## Cs2SrSn2Se2S2 (space group C2/m)
optB88-vdW results
volume: 34.7 Å³ per atom

## ordered Ga0.5Al0.5P (space group R3m)
PBEsol results
volume: 20.3 Å³ per atom

## IrPb2 (space group Fm-3m)
revTPSS results
volume: 23.7 Å³ per atom

## Hg4Ag3 (space group I4/mmm)
HSE06 results
volume: 20.6 Å³ per atom

## BaAuSi2Ge (space group I4mm)
LDA results
volume: 20.4 Å³ per atom

## K4Na2AsSb (space group P-6m2)
PBEsol results
volume: 34.3 Å³ per atom

## Fe3Ni3SbAs2 (space group P-62m)
SevenNet-0 (machine-learned potential) results
remark: not the ground state
volume: 13.7 Å³ per atom

## Al6PAs5 (space group C222), +1.5% biaxial strain parallel to (001)
GFN1-xTB (tight binding) results
volume: 21.8 Å³ per atom

## rock-salt AlN
PET-OMat-S+D3(BJ) (machine-learned potential) results
volume: 8.2 Å³ per atom
experiment: AlN (P63mc): volume 10.43 Å³/atom (diffraction)

## Zr6AlSn (space group P4/mmm)
BEEF-vdW results
volume: 21.8 Å³ per atom

## cotunnite (PbCl2) (space group Pnma), at 4 GPa
PBEsol results
volume: 23.1 Å³ per atom
experiment: PbCl2 (Pnma) at ambient pressure: volume 25.91 Å³/atom (diffraction)

## YInO3 (space group Pnma), at 1.5 gigapascals
HSE06 results
volume: 12.8 Å³ per atom
experiment: YInO3 (P63cm) at ambient pressure: volume 13.86 Å³/atom (diffraction)